VMnIn₂ (space group F-43m) by MACE-MPA-0 (machine-learned potential) (remark: doubtful: the cell is unstable against strain in DFT) -> elastic modulus C11 68.21 GPa, elastic modulus C12 85.68 GPa, elastic modulus C44 -49.25 GPa
ordered Mg₀.₅Hg₀.₅Te₀.₅Se₀.₅ (space group Pmm2) by B3LYP+SOC -> atomic volume 32.4 A^3/atom
TaMo3CN3 (space group P3m1) by optB86b-vdW -> N(E) within ~0.2 eV of EF 0.586 states/eV per atom
GaB2P3 (space group Imm2) by MS-PBEl -> hole effective mass mh* harmonically averaged over directions 0.297 m₀
AlTaO₄ (space group F-43m), on the lattice of AlVO4 by PBE0-1/3 -> theoretical energy gap 8.09 eV
VOsSb (space group F-43m) by DFT (LDA) (remark: doubtful: the gap is so narrow that the bands may be crossed or inverted) -> theoretical energy gap 0.04 eV
As₂STeSe (space group P2/m) by hybrid DFT (HSE06) -> theoretical energy gap 0.81 eV
MgZn2O3 (space group P3m1), +4.5% biaxial strain in the (0001) plane by hybrid DFT (HSE06) -> theoretical minimum direct band gap 2.799 eV; vs measured: MgZn2O3 (alloy, P63mc): band gap 3.99 eV (film, optical transmission)
ordered In₀.₈Ga₀.₂As (space group Imm2) by AM05 (remark: doubtful: it includes the strain energy of another functional's geometry) -> heat of formation -0.23 eV/atom
TiSiO₄ (space group I-4m2) by MACE-MPA-0 (machine-learned potential) (remark: without LO-TO splitting) -> highest-frequency Γ mode without LO–TO splitting 776 cm^-1
TiMoSe₄ (space group P-6m2) by r²SCAN+rVV10 -> lowest optical phonon frequency at Γ (imaginary shown as negative) 22.85 cm^-1
PtAu2 (space group C2/m), -1.2% uniaxial strain along [100] by DFT (r2SCAN) (remark: without LO-TO splitting) -> highest-frequency Γ mode without LO–TO splitting 161 cm^-1